When K2PtCl6 (Fm-3m) is measured, the volume is 25.69 Å³/atom (293 K, diffraction). When antifluorite K2PtCl6 is calculated with PBEsol, the volume is 25 Å³/atom.
We ran PBEsol on a neutral Mo vacancy in ordered W0.875Mo0.125 (C2/m) (32-atom cell) and found that its density of states within about 0.4 eV of the Fermi level is 0.504 states/eV per atom.